Computed values

## RbBrF2 (#166), under biaxial strain of -0.75% in the (0001) plane
r2SCAN results
average volume per atom: 27 Å³/atom

## cadmium thioaluminate (#87)
WC results
calculated energy gap: 2.0 eV
expt.: CdAl2S4 (I-4): band gap 3.82 eV (single crystal, 295 K, transmittance and reflectance)

## Al5PBi2Sb2 (#44)
LDA results
calculated energy gap: 0.6 eV

## CoIr7 (#225)
LDA results
total magnetic moment per atom: 0.0 μB/atom

## Ta2Mn (#11)
MACE-MPA-0 (machine-learned potential) results
remark: without LO-TO splitting
highest optical phonon frequency at Γ: 203 1/cm

## CsAg2YCl6 (R-3)
TM results
remark: doubtful
harmonic mean of the directional hole effective masses: 3.237 m₀

## BaCdW2O8 (I-4m2)
HSE06 results
calculated smallest direct gap: 4.745 eV

## Ga2B2N3As (#8)
r2SCAN results
remark: without LO-TO splitting
highest optical phonon frequency at Γ: 937 1/cm

## Sc4Ga3N7 (#160)
HSE12s results
calculated smallest direct gap: 2.498 eV
harmonic mean of the directional hole effective masses: 0.674 m₀

## Mn5Ir (C2/m)
PBEsol results
remark: not the ground state
calculated energy gap: 0.0 eV

## HfNb2RuN4 (#156)
LDA results
heat of formation: -1.0 eV/atom

## Ag3AlGa2O6 (#12)
LDA results
average volume per atom: 11 Å³/atom

## rhombohedral PrNiO3
MS1 results
average DOS within approximately ±0.2 eV of the Fermi level: 0.977 states/eV per atom
near-EF spin polarization: 100 %
max. atomic spin moment ms: 1.746 μ_B

## TaVNi6 (#65), +3% strain applied along the [100] axis
r2SCAN results
longest V–neighbour distance in the first coordination sphere: 2.585 Å
average Poisson strain: -0.837 %

## LaPdGeN (#129)
HSE12s+SOC results
average DOS within approximately ±0.2 eV of the Fermi level: 0.319 states/eV per atom

## SrMn2P2 (P-3m1)
PBEsol results
average DOS within approximately ±0.2 eV of the Fermi level: 0.683 states/eV per atom
near-EF spin polarization: 14.93 %
max. atomic spin moment ms: 1.734 μ_B

## MnOsAl (#129)
PBEsol results
average volume per atom: 12 Å³/atom

## Si5Ge3 (P-43m)
PBEsol results
heat of formation: 0.0 eV/atom

## InAl2N3 (#156)
SCAN0 results
calculated smallest direct gap: 3.228 eV

## TiMnTe4 (#164), at p = 1.5 GPa
PBEsol+DMFT results
maximum dynamically screened moment of a d shell in the paramagnetic state: 3.010 μ_B
largest unscreened (instantaneous) d-shell local moment: 3.260 μ_B

## SrCaPd2Zn (#44)
HSE06 results
average DOS within approximately ±0.2 eV of the Fermi level: 0.365 states/eV per atom

## Cs3AgO (#194)
PBEsol results
remark: doubtful: two programs disagree under PBEsol
harmonic mean of the directional hole effective masses: 0.931 m₀

## ordered InAs0.8Sb0.2 (#82)
PET-OMat-S (machine-learned potential) results
C44: 31.59 GPa
Voigt-Reuss-Hill Poisson ratio ν_VRH: 0.280
theoretical Vickers hardness (Hv, empirical model): 3.563 GPa
vL (polycrystal): 3.800 km/s
polycrystalline transverse sound velocity: 2.102 km/s
ΘD (elastic): 222.0 K

## SnSi2Ge3 (I-4m2), +2% uniaxial strain along [001]
GFN1-xTB (tight binding) results
average volume per atom: 25 Å³/atom